First-principles data

Q: What does DFT-r2SCAN give for Mg$_4$CdZnO$_6$ (P$\bar{3}$m1, no. 164)?
A: The hole mass (harmonic mean over directions) is 1.328 m_e and the median energy of the optical transitions is 10.49 eV.

Q: What does DFT-r2SCAN give for BaHgO$_2$ (P6$_3$/mmc, no. 194)?
A: The formation energy is -1.78 eV per atom.

Task: estimate the DFT-PBEsol result for Ti$_2$InAl (I$\bar{4}$m2, no. 119).
Answer: resistivity times mean free path, ρλ (mean over directions) 30.70 10⁻¹⁶ Ω m², resistivity times mean free path, ρλ (in the basal plane) 40.74 10⁻¹⁶ Ω m², resistivity times mean free path, ρλ (along c) 20.57 10⁻¹⁶ Ω m² and Poisson's ratio (Hill average) 0.298

Q: What does rSCAN give for ZrTe (P$\bar{6}$m2, no. 187)?
A: The density of states within about 0.2 eV of the Fermi level is 0.146 states/eV per atom.

Task: estimate the HSE06+D3(BJ) result for MgZnPb$_2$Br$_8$ (C2/m, no. 12).
Answer: volume 29.4 Å³ per atom

Task: estimate the DFT-r2SCAN result for La$_2$GeMoO$_8$ (I$\bar{4}$, no. 82) ((001) biaxial strain, ε = +2.4%).
Answer: volume 14.0 Å³ per atom

Q: What does DFT-PBEsol give for Sc$_2$Co$_3$PtAg$_2$ (Fmmm, no. 69)?
A: The formation energy is -0.20 eV per atom.

Task: estimate the DFT (LDA) result for BaCaAg$_2$Sn$_2$ (Imm2, no. 44) ((100) biaxial strain, ε = -2.25%).
Answer: density of states within about 0.2 eV of the Fermi level 0.350 states/eV per atom

Task: estimate the DFT-PBEsol result for ScAuAg (I4mm) (-1% uniaxial strain along [110]).
Answer: volume 17.8 Å³ per atom

Task: estimate the MACE-MPA-0 (machine-learned potential) result for NbNi2Cu (I4/mmm).
Answer: volume 12.8 Å³ per atom

Task: estimate the PBEsol on HSE06 bands with spin–orbit coupling result for Ga$_2$AlP$_3$ (P3m1, no. 156).
Answer: electron mobility at 300 K (mean over directions) 324.8 cm²/(V s), electron mobility at 300 K (in the basal plane) 323.5 cm²/(V s), electron mobility at 300 K (along c) 327.5 cm²/(V s), hole mobility at 300 K (mean over directions) 184.1 cm²/(V s), hole mobility at 300 K (in the basal plane) 202.1 cm²/(V s) and hole mobility at 300 K (along c) 147.9 cm²/(V s)

In experiments on Au (Fm-3m), the volume is 16.88 Å³/atom (293 K, diffraction).
Q: What does DFT (LDA) give for face-centered cubic Au?
A: The volume is 16.9 Å³ per atom.